formula & space group & system & theory & calculated band gap [eV] & observed \\
\hline
CdB$_{2}$O$_{4}$ (cadmium metaborate) & I4/m & constrained to the MgB$_{2}$O$_{4}$ lattice & r2SCAN0 & 5.65 & - \\
Ga2AlN3 & Cm & Cm order with 44% unlike pairs & HSE06@PBE & 3.88 & Ga2AlN3 (alloy, P63mc): band gap 4.09 eV (film, photoluminescence peak) \\
MoNbTe$_{4}$ & P$\bar{3}$m1 & biaxially strained by +2% in the (0001) plane, cell otherwise fixed & hybrid DFT (HSE06) & 0.00 & - \\
alpha-tin monoxide & - & uniaxially strained by -2.4% along [110] & HSE06+D3(BJ) & 0.00 & unstrained SnO (P4/nmm): band gap 0.7 eV \\
Lu2Si2O7 & C2/m & at 4.5 GPa & Hartree-Fock & 15.13 & Lu2Si2O7 (C2/m) at ambient pressure: optical gap 7.15 eV (10 K, exciton peak in synchrotron VUV luminescence excitation) \\
SnSTe & Aem2 & - & OFR2 & 0.00 & - \\
In$_{2}$BN$_{3}$ & P3m1 & - & r2SCAN0 & 2.13 & - \\
PbNiY & P6$_{3}$/mmc & - & HSE12s+SOC & 0.00 & - \\